Formula  Symmetry  Case  measured  Functional  Remark  Result
LaCoO3  R-3c  -1% biaxial strain in the (0001) plane  -  MS2  -  strain-induced change in total energy 2.786 meV atom⁻¹; mean in-plane stress σ∥ (positive = tensile) -3.687 GPa
Mn₂PbAl intermetallic  P4/mmm  on the lattice of Mn2GaAl  -  HLE17  -  near-Fermi-level density of states (DOS, window half-width ≈ 0.2 eV) 0.550 states/eV per atom; average band velocity magnitude at EF 4.401 10⁵ m/s; spin polarization near the Fermi level -42.88 %; largest atomic spin magnetic moment 2.976 Bohr magnetons
CCl₃F₃Ge  C2/m  on the lattice of CCl3F3Si  -  r²SCAN+rVV10+SOC  doubtful  harmonic mean of the directional hole effective masses 3.191 m0
C₅H₅ClIN  P2₁/m  -  volume = 14.63 Å³/atom (295 K, diffraction)  r²SCAN+D3(BJ)-ATM  -  mean atomic volume 14.1 Å³/atom
rubidium gallium hafnium oxide (RbGaHf₂O₆)  P4/mmm  +3% biaxial strain in the (110) plane  -  MACE-MPA-0+D3(BJ) (machine-learned potential)  -  strain-induced change in total energy 22.25 meV atom⁻¹; mean in-plane stress σ∥ (positive = tensile) 7.646 GPa
gallium aluminum nitride (GaAlN₂)  C2/m  -  -  r2SCAN meta-GGA  -  mean atomic volume 8.8 Å³/atom
NbPt  Pm-3m  -  -  r2SCAN meta-GGA  doubtful: two programs disagree under PBEsol  real part of the complex refractive index at 589 nm 1.161; extinction coefficient k at 193 nm 2.559
Nb₂RuAl₃ intermetallic  P6₃/mmc  -  -  r2SCAN meta-GGA  -  near-Fermi-level density of states (DOS, window half-width ≈ 0.4 eV) 0.624 states/eV per atom; Hill shear modulus 99.80 GPa; Young's modulus (Voigt–Reuss–Hill average) 252.4 GPa; elastic modulus C11 299.7 GPa; elastic modulus C12 102.4 GPa; elastic modulus C13 128.7 GPa
Mn₂RuIn intermetallic  F4̄3m  -  -  MACE-MPA-0 (machine-learned potential)  -  ΔEf 0.16 eV per atom
rubidium scandium gallium fluoride (RbScGaF₇)  Immm  -  -  BLYP  -  calculated band gap 5.45 eV
SrAg2BiF8  P-1  -  -  r2SCAN meta-GGA  -  near-Fermi-level density of states (DOS, window half-width ≈ 0.4 eV) 0.496 states/eV per atom
BrClO₂Tl₂  Pmm2  -  -  HSE06+D3  -  me* 0.26 m0
TiRhAgAl  I-4m2  -  -  DFT (PBEsol)  -  lowest optical-branch frequency at the BZ center (negative for an imaginary mode) 119.4 cm^-1
lanthanum sulfide (La₃S₄)  Cmmm  -  La3S4 (I-43d): bulk modulus = 71.3 GPa (experimental value quoted in Table 1)  PET-MAD-S 1.6 (machine-learned potential)  -  K0 49 GPa
chalcopyrite zinc tin phosphide  -  +2% biaxial strain in the (001) plane, other dimensions held  -  r2SCAN meta-GGA  -  median optical transition energy 4.139 eV; strain-induced change in total energy 8.731 meV atom⁻¹; mean in-plane stress σ∥ (positive = tensile) 3.037 GPa
NbF4  I4/mmm  +1% biaxial strain in the (001) plane  -  vdW-DF3-opt1  -  mean atomic volume 13.2 Å³/atom